SiGe3O8 (Immm) was studied in GLLB-SC, where its computed band gap equals 4.34 eV.
Cd1 Mn1 Te2 (P3m1, No. 156) was studied in hybrid DFT (HSE06) (remark: not the ground state), where its computed band gap equals 1.56 eV. As measured, Cd1 Mn1 Te2 (alloy, F-43m) has a band gap of 2.2 eV (293 K, optical absorption edge).